First-principles data

YNiTiS5 in P3 by a learned potential, harmonic, on a structure that the potential relaxed and DFT didn't -> minimum optical mode frequency at Γ from a machine-learning force field (MLFF, imaginary modes negative) 22 cm-1, highest Γ-point phonon frequency without LO-TO splitting (machine-learning potential) 520 cm-1, lowest phonon frequency at cell-doubling wavevectors from a machine-learning potential (negative if imaginary) 11 cm-1, largest imaginary phonon frequency from a machine-learning potential (given as negative, 0 if none) 0 cm-1, highest phonon wavenumber calculated with a machine-learning force field 520 cm-1, average phonon frequency from a machine-learning interatomic potential 231 cm-1
Ba2 Cu1 N3 Zr1 in P4/mmm, No. 123 by r2SCAN -> mean atomic volume 19.2 Å^3/atom
silica in R$\bar{3}$m, No. 166 by r2SCAN+U+rVV10 -> mean atomic volume 14.4 Å^3/atom; vs measured: SiO2 (P3221): volume = 12.57 Å³/atom (diffraction)
MgScHfTiO6 in R3 by HSE06 -> theoretical lowest direct bandgap 2.65 eV
MnAlZrO5 in P21/c by r2SCAN+U -> E$_{form}$ -3.03 eV/atom
Mg1 Mn7 O12 in Pa$\bar{3}$, No. 205 by r2SCAN+U -> net magnetization 1.35 μB/atom
Al1 F9 V2 in P$\bar{3}$m1, No. 164 by r2SCAN+U -> shear modulus G 58 GPa, Young's modulus 150 GPa
N5 Nb2 Sc1 Zn1 in C2/m, No. 12 by r2SCAN -> E$_{form}$ -1.05 eV/atom
BiGaO3 in Pcca, (010) surface, another cut by r2SCAN (remark: may be polar) -> surface energy per unit area 1.99 J/m^2
Cu2Sb in Fm-3m, no spin by r2SCAN+rVV10 -> E$_{form}$ 0.16 eV/atom; vs measured: Cu2Sb (P4/nmm): formation enthalpy = -2.74 kcal/mol, or -0.0396 eV/atom (298 K)
Pt1 S2 Zn1 in P2/m, No. 10 by r2SCAN+rVV10 -> theoretical band gap 0.86 eV
C9 S1 in C2/m, No. 12 by derived from diffusion Monte Carlo on cohesion (with LDA's fixed nodes) and from the RPA on formation and cohesion (on r2SCAN's orbitals) -> RPA underestimate of E$_{coh}$ 0.49 eV/atom
Au1 F7 Ru1 in P2$_1$2$_1$2$_1$, No. 19 by r2SCAN+rVV10 -> mean atomic volume 14.3 Å^3/atom
molybdenum diphosphide in P6$_3$/mmc, No. 194, without spin polarization by r2SCAN+rVV10 -> mean atomic volume 16.3 Å^3/atom
AsSe2 in P-1 by G₀W₀@r2SCAN (with r2SCAN's spin-orbit coupling added) -> theoretical min. direct gap (G0W0, incl. SOC) 1.77 eV, smallest vertical gap minus band gap by single-shot GW including spin-orbit effects 0.04 eV
Cu2 Ir1 O4 in Imma, No. 74 by r2SCAN -> mass per unit volume 8.28 g/cm³, energy relative to the most stable decomposition products 111 meV atom⁻¹, cohesive energy per atom 4.49 eV/atom, DOS at E$_F$ 0.49 per eV per atom
YZn2MoO6 in Pc by r2SCAN -> E$_{form}$ -2.37 eV/atom
F8 Mn3 Pd1 in R$\bar{3}$, No. 148, (0001) face by r2SCAN+U -> surface energy per unit area 0.56 J/m^2
Fe1 Sb1 Sn2 in I4$_1$/acd, No. 142 by r2SCAN -> maximum magnetic moment on an individual atom 2.52 μ_B, magnetization 0.00 T, absolute DOS spin polarization at E$_F$ 0.00 %, energy of the lowest non-ferromagnetic order relative to the ferromagnetic state -26 meV per magnetic atom
Ga2 Mo4 Ti1 in Pmm2, No. 25 by r2SCAN -> theoretical band gap 0.00 eV
Fe8 Ge8 Li1 Mg7 in P4mm, No. 99 by r2SCAN -> mass per unit volume 5.25 g/cm³, energy relative to the most stable decomposition products 51 meV atom⁻¹, cohesive energy per atom 3.58 eV/atom, DOS at E$_F$ 0.42 per eV per atom
dicalcium silicate in P$\bar{4}$2m, No. 111 by r2SCAN -> K$_0$ 69 GPa; vs measured: Ca2SiO4 (P21/c): bulk modulus = 103 GPa (powder)
B1 N2 V1 in R3m, No. 160 by r2SCAN -> K$_0$ 329 GPa
Li5Mg3GeN5 in P1 by G₀W₀@r2SCAN -> theoretical E$_g$,dir − E$_g$ (G0W0, no excitonic effects) 0.00 eV